First-principles data

| Compound | Space group | Functional | Result | observed |
|---|---|---|---|---|
| B1 K1 O4 Si1 | Cm | DD-r2SCANH | computed band gap 9.41 eV | - |
| GeI2 (germanium(II) iodide) | R-3m | hybrid DFT (HSE06) | computed band gap 2.59 eV | GeI2 (P-3m1): band gap = 2.59 eV (optical measurement) |
| Rb2Y2SnSe5 (rubidium yttrium tin selenide) | P21/m | r2SCAN+rVV10 | formation energy from the elements -1.69 eV per atom | - |
| intermetallic LaMn4Sn2 | P42/mnm | DFT (r2SCAN) | calculated density 6.67 g/cc; decomposition energy ΔEd (compound minus competing phases) 16 meV per atom; cohesive energy Ec 3.65 eV per atom; density of states at the Fermi level 0.38 per eV per atom | - |
| TiNbO4 (titanium niobium oxide) | I-4m2 | DFT (r2SCAN) | mean atomic volume 12.4 Å^3/atom | - |
| Cs2NaSb | F-43m | r2SCAN+rVV10 | computed band gap 1.31 eV | - |
| CsGeBr3 (caesium germanium bromide) | P212121 | r2SCAN+rVV10 | formation energy from the elements -1.22 eV per atom | - |
| NaLi2 | P63/mmc | DFT (r2SCAN) | net spin moment 0.00 μ_B/atom | - |
| NaOH·3H2O | P21 | r2SCAN+rVV10 | mean atomic volume 8.3 Å^3/atom | - |
| Cu(OH)F (copper hydroxide fluoride) | P21/c | DFT (r2SCAN) | net spin moment 0.00 μ_B/atom | - |
| RbInCrF4 | Cm | DFT (r2SCAN) | mean atomic volume 19.3 Å^3/atom | - |
| Al1 Cr1 O6 Sb1 | P312 | r2SCAN+U | maximum local magnetic moment 1.74 Bohr magnetons; saturation magnetic polarisation Js 0.00 T; FM stabilisation energy against the most favourable competing order -4 meV per magnetic atom | - |